First-principles data

Q: What does r2SCAN-L give for Ta2Nb2GeSi [P4mm]?
A: The calculated VBM–CBM gap is 0.00 eV.

Q: What does hybrid DFT (HSE06) give for Y2PdAg [P4/mmm] (+1% biaxial strain in the (110) plane)?
A: The calculated VBM–CBM gap is 0.00 eV.

Q: What does hybrid DFT (HSE06) give for BaSrIn2 [P4/mmm]?
A: The calculated VBM–CBM gap is 0.00 eV.

Task: estimate the hybrid DFT (HSE06) result for zirconium ruthenium iridium silicide (ZrRuIrSi2) [I-4m2] (on the lattice of ZrRuCoSi2).
Answer: calculated VBM–CBM gap 0.00 eV

Task: estimate the HISS result for InAl5P3N3 [P3m1].
Answer: calculated VBM–CBM gap 0.57 eV

Task: estimate the hybrid DFT (HSE06) result for strontium tungsten sulfide (SrWS4) [I4_1/a] (on the lattice of CaWS4).
Answer: calculated VBM–CBM gap 1.91 eV

Q: What does DFT (PBEsol) give for scheelite-type BaWO4 (started as I41/a)?
A: The calculated VBM–CBM gap is 4.61 eV.

Q: What does hybrid DFT (HSE06) give for LiAlI4 [I-4]?
A: The calculated VBM–CBM gap is 4.84 eV.

Task: estimate the DD-r2SCANH result for LaSeF [P6_3mc].
Answer: calculated VBM–CBM gap 4.23 eV
When LaSeF (P4/nmm) is measured, the band gap is 2.2 eV.

Task: estimate the hybrid DFT (HSE06) result for vanadium boride (VB3) [R-3m] (on the lattice of WB3).
Answer: calculated VBM–CBM gap 0.00 eV

Q: What does DD-RSH-CAM give for ordered In0.5Al0.5P [P3m1]?
A: The calculated VBM–CBM gap is 2.21 eV.
As measured, In0.5Al0.5P (alloy, F-43m) has a smallest direct gap of 2.69 eV (film, 5 K).

Q: What does HLE16 give for barium oxide (BaO3) [Aea2] (at 10 GPa)?
A: The calculated VBM–CBM gap is 3.53 eV.

Q: What does hybrid DFT (HSE06) give for the Pt-Sn-Pb compound Pt3Sn2Pb [R32]?
A: The calculated VBM–CBM gap is 0.00 eV.

Q: What does PBEsol+DMFT give for yttrium vanadium germanide (YV2Ge2) [I4/mmm]?
A: The calculated VBM–CBM gap is 0.00 eV.

Task: estimate the hybrid DFT (HSE06) result for barium tungsten selenide (BaWSe4) [I4_1/amd].
Answer: calculated VBM–CBM gap 1.68 eV

Q: What does DFT (r2SCAN) give for In2Al5P3As4 [R3m] (-4.5% uniaxial strain along [0001], other dimensions held)?
A: The calculated VBM–CBM gap is 1.43 eV.

Q: What does optPBE-vdW give for beryllium zinc sulfide (BeZn2S3) [Imm2]?
A: The calculated VBM–CBM gap is 2.77 eV.

Task: estimate the DFT (r2SCAN) result for NbSi4C5 [I-4m2].
Answer: calculated VBM–CBM gap 0.00 eV

Task: estimate the M06-SX result for InGa3PSb2As [Pmm2] (-1% uniaxial strain along [001]).
Answer: calculated VBM–CBM gap 0.59 eV

Task: estimate the TASK result for rubidium lithium hydride (RbLi2H3) [I4/mmm].
Answer: calculated VBM–CBM gap 5.22 eV

Q: What does OFR2 give for Lu2Rh2Sb [Immm]?
A: The calculated VBM–CBM gap is 0.00 eV.

Q: What does DFT (r2SCAN) give for GaIn4As3P2 [R3m] (at 1 GPa)?
A: The calculated VBM–CBM gap is 0.24 eV.

Q: What does SCAN give for YInSi2O7 [C2]?
A: The calculated VBM–CBM gap is 4.33 eV.

Q: What does hybrid DFT (HSE06) give for Lu2TeSeH2 [P-6m2]?
A: The calculated VBM–CBM gap is 2.17 eV.